Computed values

Formula, Space group, Method, B_0 [GPa], measured
ZrBaSe3, Pnma, DFT (PBEsol), 49, -
NbAlSr3O7, I4mm, MACE-MPA-0 (machine-learned potential), 108, -
GaIn2Sb3, Cm, MACE-MPA-0 (machine-learned potential), 43, -
Sc3C2Cl, P-3m1, DFT (PBEsol), 109, -
In3Lu, Pm-3m, PET-OMAD-S (machine-learned potential), 63, -
HgZnSSe, P3m1, DFT (PBEsol), 62, -
SnHfSrBaO6, P4_2/mmc, MACE-MPA-0 (machine-learned potential), 145, -
Co2LaSi, R-3m, PET-OMat-S (machine-learned potential), 80, -
NbTaCN, C2, SevenNet-l3i5 (machine-learned potential), 321, -
AlGaInSb3, P3m1, r²SCAN+D3(BJ), 52, -
SiGeO4, Cmmm, MACE-MPA-0 (machine-learned potential), 246, -
NbZrSr2O6, P4/mmm, DFT (PBE), 162, -
Ni6PtCo, P4/mmm, EAM (force field), 194, -
bcc V, -, MACE-MPA-0 (machine-learned potential), 185, bulk modulus = 161.9 GPa (bcc)
alpha-Ge, -, CHGNet 0.3.0 (machine-learned potential), 54, bulk modulus = 75.8 GPa (diamond cubic)
Co6CdGe6, P6/mmm, MACE-MPA-0 (machine-learned potential), 158, -
CdZnSSe, P3m1, PBE+D3, 66, -
Zn2CaLi, F-43m, RPBE, 52, -
B1 AlN, -, SevenNet-l3i5 (machine-learned potential), 269, bulk modulus = 221 GPa (rocksalt)
Al2In5P4As3, R3m, GFN1-xTB (tight binding), 61, -
trigonal Se, P3121, PET-OMat-S (machine-learned potential), 8, bulk modulus = 8.3 GPa (298 K)
rock-salt TaC, -, DFT (PBE), 329, "bulk modulus = 330 GPa (298 K, isothermal)"
Pt, Fm-3m, PET-MAD-S 1.6 (machine-learned potential), 215, "bulk modulus = 278.3 GPa (298 K, isothermal)"
Co4PdSi10, I4/mmm, MACE-MPA-0 (machine-learned potential), 176, -